First-principles data

According to B3LYP, delafossite copper(I) gallium oxide (remark: the highest of several in any direction) has a LO phonon at Γ of 740 cm⁻¹.
At the PBE+D3 level, hexagonal lithium iodate (remark: of the electrons alone, at long wavelengths) shows a refractive index of 1.99 and a birefringence of 0.134. Measurements on it find a refractive index of 1.883 (hexagonal, at 633 nm) and a size of the birefringence of 0.1406 (α, single crystal, at 1060 nm).
At the DFT-r2SCAN level, kagome Fe₃Sn₂ shows a volume of 16.5 Å³/atom.
According to AM05, rutile iron difluoride has an elastic constant C33 of 156 GPa, an elastic constant C44 of 98.8 GPa and an elastic constant C66 of 34.7 GPa. In experiments on it, the C33 is 184 GPa (1.5 K).
According to B3LYP, wolframite-type manganese(II) molybdate has a volume of 11.8 Å³/atom. Measurements on MnMoO4 (C2/m) find a volume of 14.23 Å³/atom (diffraction).
According to DFT-PBE, rubidium lead bromide (RbPb₂Br₅) (I4/mcm) has a volume of 35.2 Å³/atom. In experiments on RbPb2Br5 (I4/mcm), the volume is 32.05 Å³/atom (diffraction).
At the vdW-DF3-opt2 level, orthorhombic palladium diselenide shows a formation energy of -0.28 eV/atom.
At the DFT-r2SCAN level, iron(III) selenite (Fe₂(SeO₃)₃) (P6₃/m) shows a formation energy of -1.10 eV/atom. Measurements on Fe2(SeO3)3 (phase not stated) find a formation enthalpy of -1706.2 kJ/mol, or -1.2631 eV/atom (298 K).
According to DFT-PBE, rocksalt lead monoselenide (Fm3̄m) has a TO phonon at Γ of 30.9 cm⁻¹. Experimentally, it has a zone-centre TO phonon of 5.4 meV (far-infrared reflection).
According to RPBE, Co₂TiGa intermetallic (Fm3̄m) has a net magnetic moment of 0.25 μB/atom. Measurements on Co2TiGa (Fm-3m) find a saturation moment per atom of 0.1875 μB.
At the DFT-PBEsol level, ytterbium cadmium sulfide (Yb₂CdS₄) (Fd3̄m) shows a computed band gap of 0.00 eV. When Yb2CdS4 (Fd-3m) is measured, the band gap is 2.4 eV (powder, 300 K, optical).
According to BLYP, barium cobalt fluoride (BaCoF₄) (Cmc2₁) has a lattice constant a of 4.255 Å, a lattice constant b of 15.116 Å and a lattice constant c of 6.009 Å. Measurements on BaCoF4 (Cmc21) find a = 4.21 Å (on the paper's own axes).
At the SCAN level, chalcopyrite zinc germanium diarsenide shows a bulk modulus of 70 GPa.
At the PET-OMATPES (a learned potential that was trained on r2SCAN), at its own relaxed structure and not DFT's level, cubic Laves phase HfV₂ (remark: in space group I4_1/amd) shows a formation energy of 0.05 eV/atom.
According to r2SCAN+D4, CaZn₂ intermetallic (Imma) has an isotropic shear modulus of 27.7 GPa, an isotropic Young's modulus of 70.5 GPa, an isotropic Poisson's ratio of 0.273, an elastic constant C11 of 120 GPa, an elastic constant C12 of 14.8 GPa and an elastic constant C13 of 37.6 GPa.
At the LAK level, half-Heusler HfCoSb shows a formation energy of -0.48 eV/atom.
At the rev-vdW-DF2 level, Heusler Rh₂MnGe (Fm3̄m) shows a volume of 13.7 Å³/atom.
According to DFT-PBE, barium manganese arsenide (BaMn₂As₂) (I4/mmm) has a longitudinal speed of sound of 3.88 km/s, a transverse speed of sound of 2.25 km/s and a Debye temperature of 263 K. In experiments on it, the Debye temperature is 246 K (tetragonal ThCr2Si2-type, calorimetric, low-temperature heat capacity).
According to HSEsol, nantokite (copper monochloride) has a TO phonon at Γ of 170 cm⁻¹. In the lab, it shows a zone-centre TO phonon of 155 cm⁻¹ (zincblende, infrared lattice spectra).
According to r2SCAN, corrected for spin-orbit coupling, cubic Laves phase PrPt₂ has a formation energy of -1.08 eV/atom.
According to revPBE+D3, K₂Ce(PO₄)₂ (I4₁/amd) has a volume of 16.3 Å³/atom. When it is measured, the volume is 15.86 Å³/atom (diffraction).
According to DFT (LDA), rubidium tetrachlorocuprate(II) (Rb₂CuCl₄) (Cmce) has an elastic constant C33 of 56.2 GPa, an elastic constant C44 of 5.5 GPa and an elastic constant C66 of 18.3 GPa.
According to optB86b-vdW, L21 Ni₂MnSn has a spin moment of Ni of 0.23 μB and a spin moment of Mn of 3.49 μB.
According to optB86b-vdW, rocksalt calcium monosulfide (Fm3̄m) has a volume of 22.6 Å³/atom. In the lab, it shows a volume of 23.03 Å³/atom (diffraction).
According to DFT-HSE06, cesium yttrium mercury selenide (CsYHgSe₃) (Cmcm) has a volume of 32.2 Å³/atom. Measurements on it find a volume of 30.65 Å³/atom (153 K, diffraction).
At the G0W0@PBE level, InPS4 (I-4) (on the r2SCAN structure) shows a computed band gap of 3.69 eV. Experiment gives it a band gap of 3.44 eV.
According to vdW-DF2, rubidium copper vanadium sulfide (Rb₂CuVS₄) (Fddd) has a lattice constant a of 5.596 Å, a lattice constant b of 13.651 Å and a lattice constant c of 23.848 Å. Experiment gives it a = 5.448, b = 13.31, c = 23.431 Å (293 K, diffraction, on the paper's own axes).
At the revPBE level, A15 V3Ge (Pm-3n) shows a net magnetic moment of 0.00 μB/atom.
At the r2SCAN0 level, CrB (Cmcm) shows a volume of 9.8 Å³/atom. When it is measured, the volume is 8.55 Å³/atom (diffraction).
At the rVV10 level, D022 VNi3 (I4/mmm) shows a lattice constant a of 3.547 Å and a lattice constant c of 7.247 Å. Experimentally, VNi3 (I4/mmm) has a = 3.522, c = 7.184 Å (diffraction).
According to DFT-r2SCAN, chromium tetraphosphide (CrP₄) (C2/c) has a lattice constant a of 5.189 Å, a lattice constant b of 10.842 Å, a lattice constant c of 5.954 Å and a cell angle β of 111.46 degrees. When it is measured, a = 5.192, b = 10.761, c = 5.77 Å (powder X-ray diffraction, on the paper's own axes).
According to DFT-PBE, LiGaS2 (Pna21) has a lattice constant a of 6.598 Å, a lattice constant b of 7.930 Å and a lattice constant c of 6.303 Å. Experimentally, it has a = 6.519, b = 7.872, c = 6.238 Å (diffraction, on the paper's own axes).